Simulation summary

Q: What does r2SCAN+D3(BJ) give for a 2D sheet of monoclinic InAt3 in C2/m (1L)?
A: The directionally averaged hole effective mass (harmonic mean) is 0.499 m₀.

Task: estimate the PBEsol result for a (11-20)-oriented hexagonal SrAgP surface in P63/mmc (film thickness 8.7 Å).
Answer: surface energy γ 1.0 J m-2

Q: What does rVV10 give for a 2D sheet of monoclinic Pt2Se3Te in Pm (layer count 3) (remark: doubtful)?
A: The workfunction is 4.6 eV.

Task: estimate the GW (G₀W₀@PBEsol) result for S_Se in tetragonal Sr3Sc2Cu2O5Se2 in I4/mmm (1 out of 4).
Answer: calculated max. energy gap near E_F 2.607 eV and calculated E_LUMO − E_HOMO 2.607 eV
Measurements on undoped Sr3Sc2Cu2O5Se2 (I4/mmm) find a band gap of 2.9 eV.

Task: estimate the HSE03 result for a (11-20)-oriented trigonal CrTiHfN3 surface in P3m1 (film thickness 4.6 Å) (remark: not the ground state).
Answer: max. atomic spin moment m_s 3.035 μ_B

Q: What does r²SCAN give for v_O[0] (site 2 of 4) in monoclinic HfGe3O8 in P2/m (cell size N_atoms = 48)?
A: The avg. 1NN radial relaxation around the defect (+ outward, − inward) is -0.015 Å and the maximum displacement of a host atom from its unrelaxed position is 0.071 Å.

Q: What does rSCAN give for MnReAl in I4mm?
A: The density of states N(E) averaged over approximately E_F ± 0.4 eV is 0.562 states/eV per atom.

Task: estimate the rev-vdW-DF2 result for As_Te (site 2 of 2) in monoclinic Ge4SeTe3 in Cm (1 out of 9) (remark: doubtful: it includes the strain energy of another functional's geometry).
Answer: substitutional energy 0.5 eV

Q: What does PBEsol give for tetragonal Ru4Ir4Ni in I4/mmm?
A: The bulk modulus B is 347 GPa.

Q: What does LDA give for a (010)-oriented monoclinic HgGeSe surface in P21/m (film thickness 9.9 Å)?
A: The valence band maximum below the vacuum level is 4.8 eV.

Task: estimate the HSE06 result for a (010)-oriented surface of orthorhombic triiron boride (Fe3B) in Pnma (film thickness 16.3 Å) (remark: doubtful).
Answer: workfunction 3.6 eV

Q: What does PBEsol give for Mg3BePo4 in P-43m?
A: The average electron effective mass is 0.08 m₀.

Q: What does LDA give for tetragonal Ti2Pt2Pd in P4/mbm (remark: doubtful: it includes the strain energy of another functional's geometry)?
A: The ΔH_f is -0.8 eV/atom.

Q: What does PET-MAD-S 1.6 (machine-learned potential) give for a neutral Mo vacancy in VWMoRu in F-43m (32-atom cell, from the pure elements)?
A: The defect formation energy is 2.6 eV.

Q: What does PET-OMat-S (machine-learned potential) give for a neutral B interstitial in Zr3N in R-3c (32-atom cell, N-rich)?
A: The defect formation energy is -0.4 eV.

Q: What does PBEsol give for a (100)-oriented tetragonal MgHg2Zn2Te5 surface in I-4m2 (film thickness 4.5 Å)?
A: The surface energy γ is 0.2 J m-2.

Task: estimate the rSCAN result for O_i[0] in trigonal VW2CN2 in P3m1 (cell size N_atoms = 24).
Answer: density of states N(E) averaged over approximately E_F ± 0.4 eV 0.343 states/eV per atom

Q: What does HSE06 give for Hg_In (site 3 of 3) in monoclinic In3AlAs2Sb2 in Pm (1 out of 12)?
A: The calculated E_LUMO − E_HOMO is 0.000 eV.

Q: What does r2SCAN+D3(BJ) give for MgCd4S3Se2 in R3m?
A: The average electron effective mass is 0.15 m₀.

Q: What does PBEsol give for the (110) surface of RhPtGe in F-43m (4.1 Å film)?
A: The workfunction is 5.2 eV.

Q: What does AM05 give for v_Zn[0] (7-fold site) in trigonal Ba2Zn6Sn3 in P31m (cell size N_atoms = 33) (remark: doubtful: the average over energy may be far from the value at the Fermi level itself, and can even change the other way)?
A: The density of states N(E) averaged over approximately E_F ± 0.4 eV is 0.324 states/eV per atom.

Task: estimate the r²SCAN result for Bi_Sn in tetragonal CaMgSn in P4/nmm (1 out of 8).
Answer: substitutional energy 0.0 eV

Q: What does PBEsol give for Ni substituting for Pt in PtCuAl in P-3m1 (1 in 12)?
A: The substitutional energy is 0.7 eV.

Task: estimate the r²SCAN result for a slab model of the (11-20) surface of Y2CuAs2 (slab thickness of about 8 Å, indexed in the ordered cell, Cu atoms nearest the surface replaced with Ag).
Answer: workfunction 3.9 eV